Simulation summary

At the DD-r²SCANH with spin-orbit coupling level, I-Cu2WSe4 shows a difference between the lowest direct and fundamental band gaps (E_dir − E_g) in DD-r2SCANH of 0.24 eV. At the r²SCAN+rVV10 level, Tl2InBr3 (No. 63) shows a volume of 32.3 Å^3/atom. At the r2SCAN meta-GGA level, Ag2CoF6 (No. 7) shows a largest local moment of 2.92 μB and a net magnetization of 0.00 T. At the HSE06 hybrid DFT level, Ag2MoO4 (No. 227) shows a calculated minimum direct band gap of 3.60 eV. In the lab, it shows an optical gap of 3.38 eV (the highest of five samples, the lowest being 3.30 eV, at an unstated temperature, by diffuse reflectance, on a powder). According to r²SCAN+rVV10, KBaAg2Te4 (No. 99) has a bulk modulus K of 33 GPa. According to r2SCAN meta-GGA, SrMgTiO4 (Pnma) has a net spin moment of 0.00 μB per atom. According to r2SCAN meta-GGA, Sc2Pt2Sn (No. 156) has a volume of 20.0 Å^3/atom. According to r²SCAN+U, Sr2TaVO6 (No. 87) has a calculated minimum direct band gap of 0.84 eV. At the r²SCAN+rVV10 level, TlCuSe (No. 194) shows a calculated minimum direct band gap of 0.42 eV. At the DFT (PBE) level, EuGa4 (I4/mmm) shows a formation energy per atom of -0.45 eV per atom. At the r²SCAN+rVV10 level, Sr2SbI (No. 166) shows a net spin moment of 0.00 μB per atom. At the the study of a defect (r²SCAN, against HSE06's band edges) level, the V_O defect in SrBe3O4 (No. 190) shows a defect formation enthalpy at mid-gap E_F under the growth conditions most favourable to the defect of -0.44 eV. According to r²SCAN+U, Sr7Co2O10 (Imm2) has a largest local moment of 2.75 μB, a net magnetization of 0.00 T and an E(lowest non-FM order) − E(FM) of -158 meV per magnetic atom. At the r2SCAN meta-GGA level, TiFeBe4 (No. 164) shows a formation energy per atom of -0.21 eV per atom. At the r2SCAN meta-GGA level, α-RbN3 (No. 140) shows a formation energy per atom of -0.18 eV per atom. In experiments on it, the formation enthalpy is -0.42 kJ/mol (298 K). At the diffusion Monte Carlo on cohesion (with LDA's fixed nodes) level, Ruddlesden-Popper Ba2ZrS4 shows a DMC cohesive energy of 5.28 eV per atom. According to r2SCAN meta-GGA, LiPdIrF6 (P-31c) has a volume of 12.0 Å^3/atom. According to r2SCAN meta-GGA, AuTcCl6 (No. 2) has a formation energy per atom of -0.71 eV per atom. At the r2SCAN meta-GGA level, La4Pt2Cd2As5 (No. 166) shows a rigidity modulus of 35 GPa and an E of 92 GPa. At the r²SCAN+rVV10 level, NaGeCl3 (No. 198) shows a formation energy per atom of -1.41 eV per atom. At the HSE06+D3 level, Fe2O3 (C2/c) shows a net spin moment of 0.00 μB per atom. When Fe2O3 (maghemite) is measured, the saturation moment per atom is 0.472 μB (powder). According to r2SCAN meta-GGA, Na3MgNbO5 (No. 2) has a mass density of 3.91 g/cm3. According to HSE06+D3, LaBiS3 (Pnma) has a volume of 24.0 Å^3/atom. According to r²SCAN+rVV10, cubic inverse perovskite Ba3SnN has a net spin moment of 0.00 μB per atom.